Computed values

compound; symmetry; system; theory; remark; result; experimental value
In₆IrO₈Si₂; No. 225; biaxially strained by -3.6% in the (001) plane; SevenNet-0 (machine-learned potential); -; "energy relative to the unstrained structure 10.24 meV atom⁻¹; avg. in-plane stress (+ = tension) -2.709 GPa"; -
F₂H₂InSc; No. 160; -; PET-MAD-S 1.6 (machine-learned potential); doubtful: it includes the strain energy of another functional's geometry; formation energy from the elements -1.59 eV atom⁻¹; -
silicon carbide; No. 156; uniaxial strain ε = +3% along [0001]; GGA-PBEsol; -; "frequency of the lowest Γ-point optical mode (negative values denote imaginary frequencies) 161.5 cm⁻¹; mean high-frequency relative permittivity 7.261; n_avg (long-wavelength limit, mean over directions) 2.695; n_e − n_o 0.092"; "unstrained SiC (hexagonal (synthetic moissanite), P63mc): size of the birefringence = 0.043 (single crystal, at 589 nm); unstrained SiC (hexagonal, P63mc): refractive index = 2.68 (single crystal, at 495.9 nm, 298 K); unstrained SiC (α): electronic permittivity = 6.7 (from n squared)"
Al₂Mg₃N₄; No. 15; -; revTPSS; -; conduction-band effective mass 0.26 m₀; -
C₃Si; No. 44; -; PET-OMat-S (machine-learned potential); -; volume 8.2 Å³/atom; -
AlCu; No. 187; biaxially strained by +0.8% in the (0001) plane; LDA; -; volume 13.0 Å³/atom; unstrained AlCu (C2/m): volume = 14.03 Å³/atom (diffraction)
Cl₆VZr; No. 225; -; GGA-PBE; not the ground state; volume 29.5 Å³/atom; -
Ag₂Fe₅Na₆O₁₀; No. 1; -; PBE+U; -; formation energy from the elements -1.39 eV atom⁻¹; -
GeS₂Sn; No. 8; -; PET-OMat-S (machine-learned potential); -; bulk modulus 34 GPa; -
Cu₃Ni₃Sn₂; No. 6; -; r²SCAN; -; "minimum distance from Cu to its nearest neighbors 2.527 Å; maximum distance from Cu to its first-shell neighbors 2.842 Å"; -
GaSbTe3; Cc; -; GGA-PBE; -; volume 36.0 Å³/atom; -
Na4ZrCO6; C2; +3% biaxial strain in the (010) plane, other dimensions held; GGA-PBE; -; "mean nearest-neighbor separation 1.850 Å; minimum distance from Na to its nearest neighbors 2.268 Å; maximum distance from Na to its first-shell neighbors 2.529 Å"; -